Calculated properties

Calculations on B₃PAsSb (space group P3m1, trigonal) with DFT (r2SCAN) (remark: doubtful: it includes the strain energy of another functional's geometry) yield a formation enthalpy of 0.03 eV/atom. With HSE06@PBE, we obtain for B₃P₂N (space group Cmc2₁, orthorhombic) a calculated electronic band gap of 2.59 eV. Calculations on a neutral S vacancy in pyrite-type NiS2 (space group Pa-3) (24-atom cell, Ni-rich) with DFT (PBEsol) yield an energy of formation of 0.58 eV. Calculations on PdGa₂Al₂Ge (space group R3m, rhombohedral) with PET-OMat-S (machine-learned potential) yield an arithmetic mean of the Voigt and Reuss shear moduli of 19.30 GPa, an isotropic Young's modulus in the Voigt–Reuss–Hill (VRH) scheme of 53.07 GPa, an elastic modulus C11 of 109.5 GPa, an elastic modulus C12 of 70.85 GPa, an elastic modulus C13 of 47.79 GPa and an elastic modulus C33 of 92.71 GPa. With DFT (PBEsol), we obtain for ordered AlTa₀.₅Nb₀.₅O₄ (space group Cmmm, orthorhombic) a volume per atom of 10.3 A^3/atom. With DFT (PBEsol), we obtain for Sc₂BiO₄Cl (space group P4/mmm, tetragonal) an average high-frequency dielectric constant of 4.455. Calculations on FeCo₂Pd₂(001) surface (space group C2/m, monoclinic) (d_slab = 10.4 Å) with EAM (force field) yield a γ_surf of 1.92 J m⁻². Calculations on La₈O₈TeSSe₂ (space group C2/m, monoclinic) with SevenNet-0 (machine-learned potential) yield a formation enthalpy of -3.10 eV/atom. With WC, we obtain for substitutional Ni (Ni(Pt)) in Pt (x_Ni = 6.25%) a DOS near E_F (about ±0.4 eV) of 1.588 states/eV per atom. Calculations on a sheet of GeP (space group C2/m) (2 layers) with PBE+D3 yield an IP of 5.14 eV. Calculations on FeGa₃ (space group P4₂/mnm, tetragonal) with PET-OMat-S+D3(BJ) (machine-learned potential) yield a volume per atom of 15.6 A^3/atom. Experimentally, it has a volume of 16.12 Å³/atom (diffraction). Calculations on ordered Cd₀.₄Zn₀.₆S₀.₆Se₀.₄(11-20) surface (space group R3m, rhombohedral) (d_slab = 8.0 Å) with DFT (PBEsol) yield an IP of 6.00 eV. With DFT (PBEsol), we obtain for a neutral Na-on-Ti antisite (6-fold site) in NaBiTi2O6 (space group R3) (30-atom cell) a calculated maximum bandgap in the neighbourhood of the Fermi energy of 1.274 eV and a calculated highest occupied to lowest unoccupied eigenvalue gap of 0.000 eV. In the lab, undoped NaBiTi2O6 (alloy, R3c) shows a band gap of 3.26 eV (diffuse reflectance). Calculations on ordered GaAlSi₀.₇₅Ge₀.₂₅O₅ (space group P1, triclinic) with DFT (PBEsol) (remark: doubtful: it includes the strain energy of another functional's geometry) yield a mixing energy relative to GaAlGeO₅ and GaAlSiO₅ in the Pc structure of 3.500 meV per atom. Calculations on a neutral vacant N site (Va(N)) (site 1 of 3) in ordered Hf₀.₂Ti₀.₈N (space group R-3m, rhombohedral) (relative to the pure elements, supercell of 40 atoms) with DFT (PBE) (remark: doubtful: it includes the strain energy of another functional's geometry) yield an energy of formation of 3.04 eV. Calculations on ordered Si₀.₅Ge₀.₅(11-20) surface (space group R-3m, rhombohedral) (6.0 Å slab, dangling bonds saturated with H) with SevenNet-0 (machine-learned potential) yield a surface energy referenced to the bulk and molecular H₂ of 0.112 J m⁻².